First-principles data

titanium monoaluminide, (110) film, film thickness ~10 Å, {100}-oriented with respect to the parent cubic axes, Ge in place of the outermost Al by LDA+SOC => density of states within about 0.2 eV of the Fermi level 0.821 states/eV per atom
I₂SSb₂Se (P2₁/m), neutral selenium vacancy (VSe), supercell of 24 atoms by HSE06@PBE => theoretical widest gap near the Fermi level 1.838 eV, theoretical gap between filled and empty levels 1.838 eV
ordered In₀.₅Al₀.₅As₀.₅Sb₀.₅ (R3m), neutral aluminum vacancy (VAl), supercell of 28 atoms by AM05 => density of states within about 0.4 eV of the Fermi level 0.391 states/eV per atom
InGa3As4 (Amm2), neutral Ga vacancy (site 2 of 2), 32-atom cell, from the pure elements by PET-OMAD-S (machine-learned potential) => formation energy 3.04 eV
Ca₄F₆O (P4₂/nmc) by LDA => formation energy -3.99 eV/atom
MgBe5B4O12 (P2/m) by HSE06@PBE => theoretical band gap 7.34 eV
Br₂CdCl₄Cs₂Pb (P4/mmm) by GGA-PBE (remark: doubtful: the cell and its end members may not have kept one structure) => energy of mixing from Cs2PbCdCl6 and Cs2PbCdBr6 in the P4/mmm structure 2.336 meV/atom
hexagonal cadmium(II) selenide, (101̄0) facet, t_film = 7.4 Å by LDA => theoretical band gap 1.22 eV [experiment: bulk CdSe (hexagonal, P63mc): band gap = 1.75 eV]
Ti4AgCu (P4/mmm), (110) surface, 8.2 Å film by GGA-PBEsol => density of states within about 0.2 eV of the Fermi level 1.446 states/eV per atom
hexagonal yttrium disilicide, neutral silicon vacancy (VSi), supercell of 24 atoms by GGA-PBEsol => density of states within about 0.4 eV of the Fermi level 0.462 states/eV per atom
ordered Al₀.₅Ga₀.₅Te, lead incorporated on the gallium sublattice (PbGa) in a sheet, 20% Pb doping by r²SCAN (remark: doubtful) => ionization potential 4.57 eV
AlB₂Fe₂ MAB phase by GGA-PBEsol => density of states within about 0.4 eV of the Fermi level 0.496 states/eV per atom, spin polarisation near the Fermi level -4.94 %, largest spin moment on one atom 1.208 μB [experiment: ordered moment = 1.19 μB (powder, for Fe, 2 K, saturation magnetization per Fe atom)]
ordered W₀.₅Mo₀.₅Se₂ (P6̄m2), neutral selenium-on-tungsten antisite (SeW), 24-atom supercell, referenced to the pure elements by TPSS (remark: doubtful: it includes the strain energy of another functional's geometry) => formation energy 4.95 eV
ditantalum silicide (I4/mcm), hafnium incorporated on the tantalum sublattice (HfTa), 25% Hf doping by GGA-PBE => density of states within about 0.4 eV of the Fermi level 0.558 states/eV per atom
indium aluminum gallium nitride In₃AlGa₂N₆ (Cm) by PET-OMat-S (machine-learned potential) => formation energy -0.35 eV/atom
PtS₃Se₃Sn₂ (Cm), sheet, 2 ML by HSE06@PBE => theoretical smallest direct gap 1.775 eV
rock-salt zirconium(IV) carbide, (001) facet, t_film = 11.7 Å by LDA (remark: doubtful: it includes the strain energy of another functional's geometry) => surface energy 2.03 J/m2 [experiment: ZrC (Fm-3m): mean surface energy = 0.9 J/m²]
24R-carborundum by GFN1-xTB (tight binding) => theoretical widest gap near the Fermi level 2.135 eV, theoretical gap between filled and empty levels 2.135 eV [experiment: band gap = 2.73 eV (24R, indirect, exciton energy gap (exciton binding energy not added), low temperature, optical absorption and luminescence)]
STaTe (R3m), sheet, 5 ML by PBE+D3(BJ) => cleavage energy 0.65 J/m2
indium copper oxide InCu₃O₂ (P2), (100) facet, t_film = 4.5 Å by LDA => ionization potential 5.27 eV
Br₄Cl₂LaSc (Pm) by GGA-PBEsol => bulk modulus 13 GPa
FeB-type NiY, (001) facet, t_film = 8.2 Å by GGA-PBEsol => theoretical band gap 0.00 eV
D022 Ni₃V, (100) facet, t_film = 7.0 Å by GGA-PBEsol => mean distance to the nearest neighbour 2.393 Å, distance between the film's outermost nuclei 5.203 Å, shortest distance between two atoms 2.372 Å
NiAs2 (Fm-3m) by PET-OMat-S (machine-learned potential) => lowest optical phonon at the zone centre (negative if imaginary) 153.7 cm⁻¹
titanium vanadium oxide TiVO₄ (Pmn2₁), (010) facet, t_film = 11.1 Å by HSE06+D3(BJ)-ATM => work function 4.96 eV
intermetallic TiVFe₂ (P4/mmm) by GGA-PBEsol => lattice constant a 2.874 Å, lattice constant c 5.809 Å, density 7.283 g/cm³, mean distance to the nearest neighbour 2.482 Å, shortest distance between two atoms 2.465 Å
indium gallium aluminum arsenide InGaAlAs₃, (11-20) film, ~8 Å thick, indexed on the ordered crystal's axes, outermost As replaced by N by GGA-PBE => ionization potential 4.97 eV
AlBN₂ (P4̄m2), neutral aluminum vacancy (VAl), 64-atom supercell, referenced to the pure elements by GGA-PBEsol => formation energy 7.02 eV
zinc-blende GaP (F-43m), (110) surface, 11.6 Å film by rSCAN (remark: doubtful: it includes the strain energy of another functional's geometry) => surface energy 0.91 J/m2 [experiment: surface energy = 1.9 J/m² (zinc-blende, (110) face)]
simple cubic germanium (Pm3̄m), (001) facet, t_film = 16.3 Å by r²SCAN => work function 4.31 eV [experiment: Ge (diamond, Fd-3m): work function = 4.7 eV ((001) face, UPS)]
intermetallic RuNiAl₂ (P4/mmm), (110) facet, t_film = 6.3 Å by r²SCAN => surface energy 2.12 J/m2
Cd₂HgS₂Se (P3m1), (112̄0) facet, t_film = 6.3 Å by PBE+D3(BJ) (remark: doubtful: it includes the strain energy of another functional's geometry) => surface energy 0.48 J/m2